## CaCl2-type CaBr2 (Pnnm)
LDA results
cell volume per atom: 30.3 Å^3/atom
experimental value: volume = 32.74 Å³/atom (diffraction)

## zinc blende InP (F-43m, No. 216)
GFN1-xTB (tight binding) results
cell volume per atom: 26.7 Å^3/atom
experimental value: volume = 25.27 Å³/atom (diffraction)

## In2SiS (R3m, No. 160)
LDA results
cell volume per atom: 26.3 Å^3/atom

## BaAg2O2 (I4_1/amd, No. 141)
PBEsol results
cell volume per atom: 18.2 Å^3/atom

## P2-NaCoO2 (P63/mmc)
PET-OMat-S (machine-learned potential) results
cell volume per atom: 9.6 Å^3/atom

## ordered RuGe0.5Si0.5 (P4/mmm, No. 123)
PBEsol results
cell volume per atom: 12.9 Å^3/atom

## Mg5Se2Te3 (C2/m)
r2SCAN results
cell volume per atom: 24.0 Å^3/atom

## ordered Ga0.5Al0.5P0.75As0.25 (Pm, No. 6)
PBEsol results
cell volume per atom: 20.9 Å^3/atom

## In2GaAl3Sb5As (Cm, No. 8)
PBEsol results
cell volume per atom: 29.8 Å^3/atom

## ordered Hf0.25Zr0.5Ti0.25O2 (I-4, No. 82)
PBEsol results
cell volume per atom: 10.8 Å^3/atom

## MgAg3 (I4/mmm, No. 139)
PET-OMAD-S (machine-learned potential) results
cell volume per atom: 16.9 Å^3/atom
experimental value: MgAg3 (Pm-3m): volume = 17.34 Å³/atom (diffraction)

## Co4PdPtNi8 (P2/m)
MACE-MPA-0 (machine-learned potential) results
cell volume per atom: 11.8 Å^3/atom

## Sc3Al2InN6 (Cm)
r2SCAN results
cell volume per atom: 10.7 Å^3/atom

## ordered Ca3Si0.5Ge0.5O (Imm2, No. 44)
PBE+D3(BJ) results
cell volume per atom: 20.8 Å^3/atom

## Rh (Fm-3m)
PBEsol results
cell volume per atom: 13.5 Å^3/atom
experimental value: volume = 13.75 Å³/atom (diffraction)

## GaAl2B5N8 (Pm, No. 6)
r2SCAN results
cell volume per atom: 7.7 Å^3/atom

## LiBiO3 (R-3c, No. 167)
PBEsol results
cell volume per atom: 12.0 Å^3/atom

## BaSrPrSbO6 (F-43m, No. 216)
SevenNet-l3i5 (machine-learned potential) results
cell volume per atom: 16.2 Å^3/atom

## In2Ga3AlAs6 (Cm, No. 8)
PBEsol results
cell volume per atom: 24.4 Å^3/atom

## TiP (P6_3/mmc, No. 194)
PBEsol results
cell volume per atom: 15.0 Å^3/atom

## Bi2Sb4Te9 (C2/m, No. 12)
PBE+D3(BJ) results
cell volume per atom: 32.2 Å^3/atom

## zinc-blende ZnS (F-43m)
MACE-MPA-0+D3(BJ) (machine-learned potential) results
cell volume per atom: 19.5 Å^3/atom
experimental value: volume = 19.09 Å³/atom (diffraction)

## PbGeO4 (Pmn21)
AM05 results
cell volume per atom: 12.1 Å^3/atom

## Hf3W3C2N4 (P321, No. 150)
PET-OMAD-S (machine-learned potential) results
cell volume per atom: 10.9 Å^3/atom